Simulation summary

Q: What does SCAN give for the Ga₃Li(111) surface in Pm-3m (thickness t = 7.0 Å) (remark: doubtful: it includes the strain energy of another functional's geometry)?
A: The surface energy per unit area is 0.6 J/m².

Task: estimate the r2SCAN result for the (0001) surface of dhcp Al in P63/mmc (11.6 Å film).
Answer: mean distance to the closest neighbouring atom 2.822 Å, vertical distance between the film's topmost and bottommost nuclei 9.409 Å and smallest interatomic separation 2.822 Å

Q: What does LDA give for Al₃GaSb₄ in Pm?
A: The Debye temperature from elastic constants is 284.3 K.

Q: What does PBEsol give for substitutional Li in 3C-Ag (substitution level 1/27) (remark: doubtful)?
A: The substitution energy E_sub is -0.5 eV.

Q: What does LDA+U give for a neutral Ba vacancy in BaSrTiO4 in I4mm (35-atom cell)?
A: The M_tot per cell is 1.998 μ_B and the largest on-site spin moment is 0.176 μ_B.

Q: What does r2SCAN give for the (100) surface of AgCuAl2 in Imm2 (4.4 Å film)?
A: The average DOS within approximately ±0.2 eV of the Fermi level is 0.489 states/eV per atom.

In the lab, bulk ZrNCl (R-3m) shows a band gap of 3.0 eV.
Q: What does r2SCAN give for a two-dimensional crystal of beta-ZrNCl (2-layer stack)?
A: The theoretical energy band gap is 2.1 eV.

Q: What does PBE give for a two-dimensional crystal of PtHf₄S₈Se₂?
A: The unit-cell parameter a is 3.666 Å, the unit cell dimension b is 31.00 Å, the mean distance to the closest neighbouring atom is 2.527 Å, the vertical distance between the top and bottom atoms is 3.317 Å and the average bond length from Se to its 3 closest atoms is 2.684 Å.